DFT results

We ran r2SCAN-L on EuGe2-type CaSi2 in P-3m1 and found that its volume per atom is 21.2 Å3/atom. Measurements on it find a volume of 22.25 Å³/atom (diffraction).
We ran r2SCAN+rVV10 on CoV5 in No. 10 and found that its volume per atom is 12.5 Å3/atom.
When Sc3MgO in No. 221 is calculated with DFT-LDA, the volume per atom is 17.0 Å3/atom.
When Pt3Se4S4 in No. 146 is calculated with MACE-MPA-0 (machine-learned potential), the volume per atom is 19.7 Å3/atom.
We ran rVV10 on TeOCl2 in No. 29 and found that its volume per atom is 22.5 Å3/atom.
When Mg4Se3Te in Cm (-0.5% uniaxial strain along [010]) is calculated with r2SCAN meta-GGA, the volume per atom is 28.0 Å3/atom.
When RuN2 in Pnnm (at 9 GPa) is calculated with optB88-vdW, the volume per atom is 8.9 Å3/atom.
We ran r2SCAN+SOC on SiS2 in No. 140 and found that its volume per atom is 18.2 Å3/atom. In experiments on SiS2 (I-42d), the volume is 21.34 Å³/atom (diffraction).
We ran PET-MAD-S 1.6 (machine-learned potential) on Al4AsSbBi2 in No. 10 (under an applied pressure of 1.5 GPa) and found that its volume per atom is 22.8 Å3/atom.
When Pd5MgAs in No. 123 is calculated with r2SCAN-L, the volume per atom is 16.1 Å3/atom.
When Hf2Pb3O7 in No. 139 is calculated with HSE06 hybrid DFT, the volume per atom is 14.9 Å3/atom.
We ran DFT-LDA on Cr3Si-type PtTi3 and found that its volume per atom is 15.0 Å3/atom. When it is measured, the volume is 15.91 Å³/atom (diffraction).